Computed values

SnCuO2 (space group P4mm), 2D sheet, 3 layers by optB86b-vdW+U (remark: doubtful) -> work function 5.44 eV
(1 1 1)-oriented metallic rhodium surface (space group Fm-3m), 6.6 Å film by rev-vdW-DF2 -> work function 5.36 eV [measured: work function = 5.6 eV ((111) face)]